First-principles data

BeHgTe2 in I-42d by HSEsol -> calculated minimum vertical gap between the valence and conduction bands 1.94 eV, calculated band gap including spin-orbit coupling 1.62 eV, density ρ 7.12 g/cm3, ΔE vs. competing phases 18 meV atom⁻¹
(001) ScLaSi3 surface in Cmcm by r²SCAN+rVV10 -> E_surf 1.08 J m-2
Al2ZnMo in I4/mmm by r²SCAN, from the Fermi surface -> average Drude plasma frequency 2.05 eV
BaV2O6 in Pnma by r2SCAN -> ΔHf -2.81 eV atom⁻¹; vs observed: BaV2O6 (C222): formation enthalpy -2282 kJ/mol (298 K)
CrCaO4 in I41/a by HSE06 -> calculated bandgap 3.58 eV
Sr8Bi11PO38 in P2 by r²SCANh -> mean atomic volume 15.2 Å^3/atom
Ti7Zn16SiO32 in C2/m by r²SCANh -> ΔHf -2.35 eV atom⁻¹
Ruddlesden–Popper Sn2Ba3O7 by r²SCAN+rVV10, averaged at 300 K -> direction-averaged hole mass 3.25 mₑ
Fe5CrP6O24 in P1 by r²SCAN+U -> calculated minimum vertical gap between the valence and conduction bands 1.96 eV
Ga3PdSr2 in P-6m2 by r2SCAN -> modulus of rigidity 24 GPa, Young modulus 63 GPa
Ni7Si3 in C2/m by r2SCAN -> net magnetization 0.00 Bohr magnetons per atom
Ga2Ir2Pr in P4/nmm, Va_Pr^0 defect, Pr-rich regime by r2SCAN -> energy of formation 4.66 eV
Ta11PdSi24 in C2, (11-1) surface by r2SCAN -> E_surf 1.84 J m-2
ilmenite-type ZnGeO3 by r2SCAN -> minimum site-exchange energy of two unlike atoms 1.68 eV
Ti2PbO6 in C2/m by QSGW with the vertex -> Eg (QSGW with vertex corrections) 3.26 eV, minimum direct band gap from QSGW with vertex corrections 3.61 eV
Cd2MgSe3 in Imm2 by an optimally tuned hybrid (PBE-based, with a spin-orbit correction) -> calculated band gap indirectness (E_dir − Eg) from the optimally tuned hybrid 0.00 eV
Ba8AgTa7O16N8 in P4mm by r2SCAN -> density ρ 8.34 g/cm3, ΔE vs. competing phases 227 meV atom⁻¹, cohesive energy Ec 6.30 eV atom⁻¹, N(EF) 0.22 per eV per atom
(100) B1 LaS surface by r2SCAN -> r²SCAN adsorption energy E_ads of molecularly adsorbed N2 -0.29 eV
1T-TiS2 by rev-vdW-DF2 -> ΔHf -1.40 eV atom⁻¹; vs observed: formation enthalpy -407.1 kJ/mol (hexagonal, 298 K)
CuHg2BSe4 in I-4 by HSE06 -> calculated bandgap 0.71 eV
AlMo2Nb2C3 in P63mc by r2SCAN -> density ρ 7.29 g/cm3, cohesive energy Ec 6.72 eV atom⁻¹, N(EF) 0.294 per eV per atom
sapphire (Al2O3), Fe_Al defect by the study of a defect (r²SCAN, along one configuration coordinate) -> full width at half maximum of the defect emission at 300 K 0.76 eV, Huang-Rhys factor of the defect 12.3
β-PbO in Pbcm, K_Pb defect by r²SCAN+rVV10, against HSE06's band edges -> donor ionisation energy (EC − ED) 2.46 eV, acceptor level above the VBM 0.52 eV, ionization energy of the deepest defect level, measured from the nearer band edge 0.52 eV, photon energy ħω_max at the maximum of the defect emission band 1.56 eV, classical energy barrier to non-radiative capture at the defect 0.70 eV
Cu6Al5 in Cmm2, (100) surface by r2SCAN -> E_surf 1.37 J m-2
BiAuBa2 in Fm-3m by r2SCAN -> ε∞ (r2SCAN) 16.85
Ba7HfTa8O16N8 in Pmm2 by r2SCAN -> mean atomic volume 14.0 Å^3/atom
SrSn3Te4 in R-3m, (0001) surface by r²SCAN+rVV10 -> E_surf 0.40 J m-2
NbSiO4 in Pnma by r2SCAN -> mean atomic volume 11.6 Å^3/atom
WN18 in P-3, C_N defect by the study of a defect (r²SCAN+rVV10, against HSE06's band edges) -> formation energy of the defect with the Fermi level at mid-gap, under growth conditions that favour it 0.62 eV
Al5Ni2Ce in Immm by r2SCAN -> mean atomic volume 16.6 Å^3/atom; vs observed: volume 16.70 Å³/atom (diffraction)
magnesite (MgCO3) in R-3c by HSE06 (on a learned potential's structures, which DFT didn't relax again where its forces were small, with any size correction from that potential's own relaxations, and in HSE06's lattice) -> hydrogen interstitial migration energy along the most favorable pathway (HSE06) 0.682 eV
MgSnB2O6 in R-3 by derived from a search for surface states (r²SCAN) (remark: may differ on a face or cut of like energy) -> fraction of the bulk semilocal band gap retained at the surface 66 %